Calculated properties

1. SrCu9Al4 (111) [I4/mcm]: DFT (r2SCAN) surface energy σ 1.5 J m⁻²
2. Hf4ZnC3Te [P21/m]: DFT (r2SCAN) total magnetic moment per atom 0.0 μ_B/atom
3. Li2BeGeTe4 [I-4]: r2SCAN+rVV10 density 4.55 g/cc, formation energy with respect to competing phases 8 meV per atom, E_coh 3.22 eV per atom
4. La2Pd2O5 [P42/m]: hybrid DFT (HSE06) total magnetic moment per atom 0.0 μ_B/atom
5. ScHfSi2 [Amm2]: DFT (r2SCAN) density 6.68 g/cc, formation energy with respect to competing phases 16 meV per atom, E_coh 5.78 eV per atom, DOS at EF 0.37 per eV per atom
6. K3Ag3Bi2 [R-3m], interstitial H: r2SCAN, against HSE06's band edges donor ionization energy 0.58 eV, acceptor level above the VBM 0.95 eV, depth of the defect's deepest level from the nearer band edge 0.58 eV, defect formation energy of interstitial hydrogen in the +1 charge state for EF at the top of the valence band 0.75 eV
7. MgZnSe2 (100) [Pna21]: r2SCAN+rVV10 surface energy σ 0.5 J m⁻²
8. lanthanum monoxide [Cmcm]: r2SCAN+rVV10 average volume per atom 17 A^3/atom
9. CaNiO3 [Pnma]: r2SCAN+U average volume per atom 11 A^3/atom
10. KLiO [C2/m]: hybrid DFT (HSE06) formation enthalpy -1.4 eV per atom
11. VMoAl3Si [Pc]: DFT (PBEsol) formation enthalpy -0.3 eV per atom
12. SrSnTe2 [P-3m1]: r2SCANh formation enthalpy -1.1 eV per atom
13. TiVW2 [Fm-3m], (100) surface: DFT (r2SCAN) surface energy σ 2.8 J m⁻²
14. Li2LaGeN3 [C2/m]: hybrid DFT (HSE06) calculated direct gap Eg^dir 2.79 eV, calculated fundamental gap including spin–orbit effects 2.78 eV, density 4.29 g/cc, formation energy with respect to competing phases 109 meV per atom
15. tellurium(IV) oxide [Ia-3]: hybrid DFT (HSE06) formation enthalpy -0.9 eV per atom [experiment: TeO2 (P41212): formation enthalpy = -322.7 kJ/mol]
16. NbGa2 [Pnma]: DFT (r2SCAN) total magnetic moment per atom 0.0 μ_B/atom
17. CdSiN2 [Pna21], substitutional B impurity at the Si site: r2SCAN, against HSE06's band edges donor ionization energy 2.25 eV, acceptor level above the VBM 0.85 eV, depth of the defect's deepest level from the nearer band edge 0.85 eV
18. Ca3NiMnO6 [R-3c]: r2SCAN+U density 4.34 g/cc, formation energy with respect to competing phases 2 meV per atom
19. LaPaNi2Si2 [P-3m1]: DFT (r2SCAN) density 7.89 g/cc, formation energy with respect to competing phases -7 meV per atom, E_coh 5.57 eV per atom, DOS at EF 0.34 per eV per atom
20. Nb3Co2Au3 [P4/mmm]: DFT (r2SCAN) average volume per atom 16 A^3/atom
21. W3Mo [Fm-3m], (110) surface: DFT (r2SCAN) WF 4.8 eV
22. Sc2CoIrSi2 [Pmc21]: DFT (r2SCAN) average formation energy E_f for a vacancy set 2.30 eV
23. Fe3CoAs8 (120) [P2/m], slab: large: RPBE hydrogen adsorption energy calculated with the RPBE functional -0.07 eV, chlorine adsorption energy calculated with the RPBE functional -0.37 eV, hydrogen adsorption energy minus chlorine adsorption energy calculated with the RPBE functional 0.31 eV
24. CsCl-type PdAl, interstitial He: DFT (r2SCAN) (remark: in a cell of 16 atoms) binding energy for single-He insertion -4.12 eV, volume change on inserting one He atom 11.8 Å3
25. GaSnTaO6 [P42nm]: hybrid DFT (HSE06) calculated direct gap Eg^dir 3.91 eV, calculated fundamental gap including spin–orbit effects 3.92 eV
26. Ni5Ge3 [R-3m]: DFT (r2SCAN) total magnetic moment per atom 0.0 μ_B/atom
27. La9C56 [C2/m]: r2SCAN+rVV10 weighted surface energy of the Wulff shape 0.92 J m⁻², percentage of total facet area from the dominant form in the equilibrium morphology 65 %, flatness of the Wulff construction 5.38, equilibrium crystal shape (ECS) elongation 1.03, sphericity (Wulff construction) 0.60, formation energy at a particle size of 5 nm 0.004 eV per atom
28. CsLi3Ba4Sb3 [P-6m2]: r2SCAN+rVV10 density 3.93 g/cc, formation energy with respect to competing phases 39 meV per atom, E_coh 2.98 eV per atom, DOS at EF 0.33 per eV per atom
29. UCN [C2/m]: DFT (r2SCAN) total magnetic moment per atom 0.0 μ_B/atom
30. Hg4Ti6Ta4O25 [C2], neutral O vacancy: r2SCAN+U net moment change per monovacancy (ΔM_vac) 0.00 Bohr magnetons
31. MnP-type palladium monogermanide (011) [Pnma]: DFT (r2SCAN) carbon adsorption energy calculated with the r²SCAN functional 4.08 eV, ΔE_ads(CH3) at the r²SCAN level 0.20 eV, r²SCAN adsorption energy difference ΔE_C − ΔE_CH3 3.88 eV
32. AuHf4Te8 [P-3m1]: DFT (r2SCAN) average volume per atom 30 A^3/atom